First-principles data

As measured, InP (F-43m) has a volume of 25.03 Å³/atom (diffraction).
Q: What does PBE+D4 give for zinc-blende InP (F-43m)?
A: The average volume per atom is 26 A^3/atom.

Q: What does PBEsol give for Cu1 In1 O1 (Cmme) (at 5 GPa)?
A: The average volume per atom is 15 A^3/atom.